Calculated properties

Sr2TmTaO6 (P2_1/c); r²SCAN (remark: 4f moments left out); net spin moment 0.00 μ_B/atom
Ba2HgI6 (P2_1/c); r2SCAN+rVV10; static dielectric constant ε_0 12.9
Ti3Nb2C4 (C2/m); r2SCAN, with independent particles; optical constant k of the film at 193 nm 2.27; film refractive index at 193 nm 2.02
Gd2W2O9 (P21/c); r²SCAN; heat of formation -2.98 eV atom⁻¹ [experiment: formation enthalpy -3795 kJ/mol, or -3.026 eV/atom (298 K)]
wurtzite-kesterite Ag2ZnSiS4; ensemble Monte Carlo (on r2SCAN's valleys corrected by HSE06); relative decrease in electron velocity between the peak-velocity field and twice that field 37 %; maximum of the electron velocity–field curve 1.75 10⁷ cm/s; field strength at which the electron drift velocity rises to 90% of its maximum 54 kV/cm; Monte Carlo electron mobility along the field 380 cm2/V·s; electron peak-velocity field 72 kV/cm; average energy per electron in an electric field of 100 kV/cm 0.569 eV
gamma-tungstic oxide; r²SCAN; V/N 13.4 Å^3/atom [experiment: volume 13.24 Å³/atom (diffraction)]
InSn2Te3 (P-3m1); r2SCAN, for the best-conducting or the mean polarisation (remark: above a zero of ε1 at 0.92 eV that is too damped to count); ħω_p of the lowest plasmon (most conductive polarisation or polarisation average) 14.44 eV
Ba2DyReO6 (Fm-3m); r²SCAN; proportion of the positive part of the thermal expansion coefficient α at 300 K cancelled by phonons with Grüneisen parameter γ < 0, from the r2SCAN functional 1 %; fully quasi-harmonic mean linear thermal expansivity at T = 300 K computed with r2SCAN 8.8 ×10⁻⁶ K⁻¹; (∂P/∂T)_V (high-T limit, r2SCAN) 4.46 MPa/K
LiNb10O18(100) surface (P2_1/c); r²SCAN; work function 4.42 eV
calcium metagermanate perovskite (Pnma); Boltzmann equation in r2SCAN; coherence fraction κ_C/(κ_P + κ_C) at 300 K from r2SCAN BTE calculations 9.30 %; κ_ph anisotropy ratio (max/min, 300 K, r2SCAN-BTE) 1.11; smallest eigenvalue of the κ_L tensor at 300 K (r2SCAN-BTE) 8.36 W m⁻¹ K⁻¹; average phonon linewidth-to-frequency ratio at 300 K from the Boltzmann transport equation with r2SCAN 2.05 %; lattice thermal conductivity (κ_xx + κ_yy + κ_zz)/3 at 300 K in r2SCAN 8.81 W m⁻¹ K⁻¹
Cr3Si-type trimolybdenum silicide(100) surface; r²SCAN; work function 4.36 eV
Fe3Al2Si4 (Cmcm), (011) surface, no spin; r²SCAN; surface energy per unit area 2.02 J/m2
perovskite YGaO3 (Pnma), gap: HSE06, wavelength: 589, thickness: 500; r2SCAN with independent particles and HSE06's gap, where absorption reaches 1 per μm; photon energy at which the absorption coefficient reaches 1 μm⁻¹ 5.87 eV
praseodymium aluminum borate (PrAl3(BO3)4) (R32); r²SCAN; largest principal value of the r2SCAN BTE lattice thermal conductivity tensor at 300 K 10.69 W m⁻¹ K⁻¹; relative increase in r²SCAN κ_lat at T = 300 K on removing phonon-isotope scattering 0.49 %
scheelite-type lead(II) tungstate; r2SCANh; high-frequency dielectric constant 4.39; frequency of the lowest Γ-point optical mode 60 cm-1; highest phonon frequency at Γ with the non-analytical term correction 936 cm-1 [experiment: electronic permittivity 4.3 (single crystal, in the basal plane, 293 K, infrared reflectivity oscillator fit)]
Mg3Zn2Ga3 (Cmcm); r2SCAN, with independent particles; optical constant k of the film at 365 nm 4.08; film refractive index at 365 nm 1.23
Zn2TeSe (R3m); strained cells' levels (r2SCAN, without spin-orbit coupling); deformation potential Ξ of the conduction band 5.1 eV
Sr2Mg2Cd15(10-11) surface (R-3m); r²SCAN; surface energy per unit area 0.68 J/m2
Ba6Cd2Zn (Fmmm); r²SCAN; heat of formation -0.22 eV atom⁻¹
MgAuZn (Cmcm); r²SCAN; rigidity modulus 33 GPa; Young's modulus 88 GPa
tin(IV) sulfide (SnS2) (R-3m); r2SCAN+rVV10; theoretical VBM–CBM gap 1.37 eV [experiment: SnS2 (hexagonal, P-3m1): band gap 2.3 eV]
TlZn3GaO6 (R3m); r²SCAN; largest principal value of the r2SCAN BTE lattice thermal conductivity tensor at 300 K 19.71 W m⁻¹ K⁻¹
CrP2O7(001) surface (P2_1); r²SCAN; VBM depth below vacuum 8.93 eV
Pb2TeBr2 (C2/m); HSEsol (remark: without LO-TO splitting); top zone-centre optical mode 154 cm-1
BaCa2O3 (P-3m1); r²SCAN; lattice thermal conductivity along the a axis at 300 K from the Boltzmann transport equation with r2SCAN 4.32 W m⁻¹ K⁻¹; BTE-calculated b-direction phonon thermal conductivity κ_ph at 300 K in r2SCAN 4.32 W m⁻¹ K⁻¹; phonon thermal conductivity along the c axis at 300 K from r2SCAN Boltzmann transport calculations 3.29 W m⁻¹ K⁻¹; phonon mean free path at 50% cumulative lattice thermal conductivity at 300 K (BTE, r2SCAN) 9.3 nm; average lattice thermal conductivity κ_L at 300 K without isotope scattering (Boltzmann transport equation, r2SCAN) 4.00 W m⁻¹ K⁻¹; 4-phonon to total scattering rate ratio for heat-carrying modes (phonon BTE, r2SCAN, 300 K) 9.7 %
lithium borocarbide (LiBC) (P6_3/mmc); HSE; V/N 7.5 Å^3/atom
NiRh2Ga3 (P4/mmm); r²SCAN; heat of formation -0.59 eV atom⁻¹
Nb4GaC3 (P6_3/mmc); r²SCAN; V/N 12.9 Å^3/atom
CsTa(PO4)2 (C2/m); TASK; theoretical difference between the minimum direct gap and the fundamental gap with the TASK functional 0.08 eV
La5GaSn2 (I4/mcm); r²SCAN; rigidity modulus 19 GPa; Young's modulus 50 GPa
Ga2GeS (I-42d); r²SCAN; largest principal value of the r2SCAN BTE lattice thermal conductivity tensor at 300 K 9.41 W m⁻¹ K⁻¹
Mo2C (P-31m), (10-11) surface; r²SCAN; surface energy per unit area 2.78 J/m2